Computed values

At the SevenNet-0 (machine-learned potential) level, Co2Ag3Cu (P3m1) shows a volume of 14.7 Å³/atom. At the r2SCAN level, trigonal Ga2ZnAu2 (P-3m1) shows a volume of 17.9 Å³/atom. According to SevenNet-l3i5 (machine-learned potential), Ba2PdSe (R-3m) has a volume of 38.2 Å³/atom. At the MACE-MPA-0 (machine-learned potential) level, Mo2CrRuN4 (P-3m1) shows a volume of 9.5 Å³/atom. According to PET-OMat-S (machine-learned potential), rhombohedral MnSrF6 (R-3m) has a volume of 13.1 Å³/atom. According to SevenNet-0 (machine-learned potential), tetragonal GaNbZr (I4/mmm) has a volume of 19.3 Å³/atom. According to r2SCAN, monoclinic Ga3InN3As (Cm) has a volume of 15.0 Å³/atom. According to PBEsol, orthorhombic BiZrHf (Pnma) has a volume of 22.8 Å³/atom. According to r2SCAN, trigonal Zr3Sc2N4 (P-3m1) has a volume of 13.1 Å³/atom. According to PET-OMat-S (machine-learned potential), orthorhombic Cr5Ta (Cmmm) has a volume of 12.7 Å³/atom. According to r2SCAN, tetragonal NiTiSi2 (P4/nmm) has a volume of 13.2 Å³/atom. According to r2SCAN, hexagonal Zn6AuPd2 (P-62m) has a volume of 14.7 Å³/atom. According to EAM (force field), tetragonal Pd3CoFe2 (P4/mmm) has a volume of 13.3 Å³/atom. At the PBEsol level, tetragonal Ga4V2Er (I4/mmm) shows a volume of 15.7 Å³/atom. Measurements on it find a volume of 16.22 Å³/atom (diffraction). According to PBEsol, tetragonal CuFe4Hf5 (P4/mmm) has a volume of 15.2 Å³/atom. According to PET-OMat-S+D3(BJ) (machine-learned potential), monoclinic SiS2 (C2/c) has a volume of 23.8 Å³/atom. Experimentally, SiS2 (I-42d) has a volume of 21.34 Å³/atom (diffraction). At the HSE06 level, triclinic MoTa3Ti4C6 (P1) shows a volume of 11.7 Å³/atom. At the EAM (force field) level, Ti6MoFe (Fmmm) shows a volume of 16.5 Å³/atom. At the PBEsol level, cubic BiIrTh (F-43m) shows a volume of 25.9 Å³/atom. At the PBEsol level, beta-cristobalite SiO2 (I-42d) shows a volume of 15.3 Å³/atom. In the lab, SiO2 (P3221) shows a volume of 12.56 Å³/atom (diffraction). According to PBEsol, Mg5Rh4Pd (P4/mmm) has a volume of 14.8 Å³/atom. According to PBEsol, monoclinic RuNb3Ta (Cm) has a volume of 16.6 Å³/atom. At the MACE-MPA-0 (machine-learned potential) level, orthorhombic Cu4YLaSi4 (Cmmm) shows a volume of 16.6 Å³/atom. According to rev-vdW-DF2, ZnIn2S4 (P63mc) has a volume of 23.1 Å³/atom. Experiment gives ZnIn2S4 (P63mc) a volume of 22.63 Å³/atom (diffraction).